Crystal; Space group; System; Theory; Mean atomic volume [Å3/atom]; measured
ZrO2; Fm-3m; at 16 GPa; PET-OMat-S (machine-learned potential); 10.5; ZrO2 (Fm-3m) at ambient pressure: volume = 11.34 Å³/atom (diffraction)
TaTiSi4; P2_1/m; P21/m configuration, 33% heteroatomic pairs; LDA; 14.1; -
TaVN2; P-6; -; PBE; 10.5; -
Cu5Mo2Ti3; P3m1; -; EAM (force field); 15.1; -
ordered Ga0.5Al0.5As; Cm; under uniaxial strain of +1.5% in the [100] direction; PBEsol; 23.2; -
Si3C; R3m; under uniaxial strain of -4.5% in the [1-100] direction; LDA; 13.5; -
SnSeO4; Pnma; -; PBEsol; 15.5; -
Ni2PtCo; C2/m; -; PBEsol; 11.8; -
WLa2Se6; R-3; under 1.5 GPa; PBEsol; 23.9; -
TiZrZn2O6; C2/m; +1% isotropic strain within the (001) plane; rigid-ion Morse (force field); 12.6; -
ordered Mg0.5Zn0.5O; Cm; under uniaxial strain of -1.2% in the [010] direction; PBEsol; 11.8; -
GaInNAs; P3m1; +1% isotropic strain within the (11-20) plane; MACE-MPA-0 (machine-learned potential); 19.8; -